Calculated properties

SrAsH [P21/m] by GGA-PBEsol -> harmonic mean of the directional hole effective masses 0.234 m_0, G_H 22.30 GPa, isotropic Young's modulus in the Voigt–Reuss–Hill (VRH) scheme 55.70 GPa, Poisson's ratio from the Hill-averaged bulk and shear moduli 0.249, aggregate compressional wave velocity V_P 3.969 km s⁻¹
monoclinic SrSn5Te6 [C2/m] by r²SCAN -> shortest interatomic contact 3.163 Å
trigonal AgInSe2 (11-20) surface [P3m1], 4.3 Å thick by r²SCAN -> mean NN distance 2.525 Å, distance between the top and bottom atomic planes of the slab 3.164 Å, shortest interatomic contact 2.507 Å
ScAuO3 [Cmmm], neutral Sc-on-Au antisite (site 1 of 2), 30-atom cell, from the pure elements by r²SCAN -> ΔE_f -9.45 eV
orthorhombic Y3Cu3PdGa4 [Imm2] by PET-MAD-S 1.6 (machine-learned potential) -> G_H 44.74 GPa, isotropic Young's modulus in the Voigt–Reuss–Hill (VRH) scheme 114.9 GPa, ω_max(Γ) of the simulation cell 227.5 cm^-1, enthalpy of mixing ΔH_mix from the Immm end members Y3Pd4Ga4 and Y3Cu4Ga4 -5.471 meV/atom, Poisson's ratio from the Hill-averaged bulk and shear moduli 0.284, aggregate compressional wave velocity V_P 4.587 km s⁻¹
Cs4NiO4 [C2/m] by HSE06 -> theoretical E_gap 1.51 eV
orthorhombic ZrCoGe (001) surface [Pnma], 14.3 Å thick by r²SCAN -> WF 3.40 eV
HMnCl3, nanosheet by r²SCAN+rVV10 -> VBM depth below vacuum 6.45 eV
NbRh [P21/m], (010) surface, 6.8 Å film by HSE03 -> electronic DOS in a window of about ±0.2 eV centered on the Fermi energy 1.038 states/eV per atom
B2 CoGa [Pm-3m], iridium substituting for cobalt, on 1 of 16 sublattice sites by GGA-PBEsol -> cell length a 2.854 Å, average bond length at the dopant site (8 nearest neighbors) 2.534 Å, change in cell volume per atom 1.545 %
monoclinic SrMg8Zn4 [C2/m], neutral magnesium monovacancy (12-fold site), 26-site supercell, all Δμ = 0 relative to the elemental phases by optB88-vdW (remark: doubtful: it includes the strain energy of another functional's geometry) -> ΔE_f 0.80 eV
2H-TaS2 [P63/mmc] by rVV10 -> cell length a 3.361 Å, unit-cell edge length c 12.15 Å; vs measured: a = 3.317, c = 12.11 Å (powder XRD)